Calculated properties

[optB88-vdW] Mg2SiO4 (Cmc21), Y substituting for Mg (4-fold site), 1 in 12 (remark: doubtful: it includes the strain energy of another functional's geometry): substitution energy = 1.24 eV
[PBEsol] Ca3Ga5 (P21/m, No. 11), Si atom occupying a Ga lattice site (site 1 of 3), on 1 of 20 sublattice sites: density of states within about 0.4 eV of the Fermi level = 0.330 states/eV per atom
[r2SCAN] BaCuAs (P213, No. 198), (001)-oriented surface, 16.5 Å slab: surface energy = 0.64 J/m2
[WC] ScPtGe (Pnma, No. 62), (001)-oriented surface, 7.4 Å slab: calculated band gap = 0.00 eV
[r²SCAN+SOC] TiIn2 (Cmmm): density of states within about 0.2 eV of the Fermi level = 0.467 states/eV per atom
[PBEsol] TaW2Mo (F-43m, No. 216), (110)-oriented surface, 6.7 Å slab: density of states within about 0.2 eV of the Fermi level = 1.019 states/eV per atom
[optPBE-vdW] BaCu2P2 (P4/nmm, No. 129), neutral Ba vacancy defect, supercell size: 30 atoms, reference: pure elements (remark: doubtful: it includes the strain energy of another functional's geometry): formation energy = 3.77 eV
[PBEsol] CsAu2P (Cmcm, No. 63), (010)-oriented surface, 14.4 Å slab: ionization energy = 3.42 eV
[HSE06] MgGeNb2O8 (Cm, No. 8), Mo atom occupying a Nb lattice site (site 2 of 2), on 1 of 8 sublattice sites (remark: doubtful): calculated widest gap near the Fermi level = 2.645 eV
[HSE12s] Hf2Ni3CuAl2 (P3m1, No. 156), (11-20)-oriented surface, 8.2 Å slab: calculated band gap = 0.00 eV
[HSE06] AgIn2AsTe2 (I-4m2, No. 119): calculated band gap = 0.49 eV
[MACE-MPA-0+D3(BJ) (machine-learned potential)] scandium(III) sulfide (P-3m1, No. 164), isolated sheet, 3-layer-thick film: cleavage energy = 0.33 J/m2
[PBEsol+DMFT] NaSr3RuO6 (R-3c, No. 167) (remark: not the ground state): largest lasting moment of a d shell in the paramagnet = 2.385 μB, largest instantaneous moment of a d shell = 2.696 μB
[PET-OMAD-S (machine-learned potential)] MgIn5Se8 (I-4m2, No. 119), neutral interstitial Se, supercell size: 28 atoms, reference: pure elements: formation energy = 1.04 eV
[r2SCAN] Ca3MnGa3Ge2 (P-62m, No. 189), (10-10)-oriented surface, 12.0 Å slab: density of states within about 0.2 eV of the Fermi level = 0.377 states/eV per atom, spin polarisation near the Fermi level = -19.11 %, largest spin moment on one atom = 4.004 μB
[r²SCAN+SOC] Zr4Ru7Si6 (Im-3m, No. 229), Ti atom occupying a Zr lattice site, on 1 of 8 sublattice sites: substitution energy = 0.64 eV
[r2SCAN] orthorhombic palladium monogermanide: volume = 16.1 Å³/atom; vs experimental value: volume = 15.75 Å³/atom (diffraction)
[rev-vdW-DF2] PdSnS4 (P-1, No. 2): volume = 20.5 Å³/atom
[HSE06] Hf6NiPd5Ga6 (P-6, No. 174), middle pair: density of states within about 0.4 eV of the Fermi level = 0.259 states/eV per atom
[HSE06] MgFeIr2 (Fm-3m, No. 225): calculated band gap = 0.00 eV
[SOGGA] chalcopyrite copper gallium sulfide, Ta atom occupying a Ga lattice site, on 1 of 8 sublattice sites: net spin moment of the cell = 1.926 μB, largest spin moment on one atom = 1.013 μB
[HSE06] Co2Ni2Si3Ge5 (Cm, No. 8), neutral Ge-on-Si antisite defect (site 2 of 3), supercell size: 36 atoms, reference: pure elements (remark: doubtful: it includes the strain energy of another functional's geometry): formation energy = 0.24 eV
[PBEsol] ScZrCu4Ga2 (P-6m2, No. 187), neutral Cu vacancy defect (next to 4 Cu, 3 Ga, 3 Sc and 1 Zr), 32-atom host supercell: density of states within about 0.4 eV of the Fermi level = 0.488 states/eV per atom
[r2SCAN] Pd3Cu2 (I4/mmm, No. 139): bulk modulus = 176 GPa
[PET-OMAD-S (machine-learned potential)] HfZrV2C3N (P2/m, No. 10): shear modulus (Hill average) = 176.4 GPa, Young's modulus (Hill average) = 430.5 GPa, highest zone-centre vibration of the computed cell = 681.6 cm⁻¹, energy of mixing from Hf2V2C3N and Zr2V2C3N in the R-3m structure = 0.309 meV/atom, Poisson's ratio (Hill average) = 0.220, longitudinal speed of sound in a polycrystal = 7.621 km/s
[BEEF-vdW] VPd (P4/nmm, No. 129): formation energy = -0.16 eV/atom
[HSE06] BaCaZn (P4/mmm, No. 123), (110)-oriented surface, 8.2 Å slab: work function = 2.65 eV
[PBEsol] Ti5P3 (P63/mcm, No. 193), neutral Ti-on-P antisite defect, 32-atom simulation cell, P-rich chemical potentials: formation energy = 5.86 eV
[r2SCAN] CrAg8 (I4/mmm, No. 139), (001)-oriented surface, 4.1 Å slab: net magnetic moment = 0.54 μB/atom
[DD-r²SCANH] Sn2HfSiO6 (R3), neutral Sn interstitial, 40-atom cell (remark: doubtful): net spin moment of the cell = 2 μB
[r²SCAN+SOC] BeAg2SnS4 (I-42m, No. 121), (100)-oriented surface, 5.2 Å slab (remark: doubtful: it includes the strain energy of another functional's geometry): surface energy = 0.69 J/m2
[MACE-MPA-0 (machine-learned potential)] Pd10ZnAg (C2/m): volume = 15.6 Å³/atom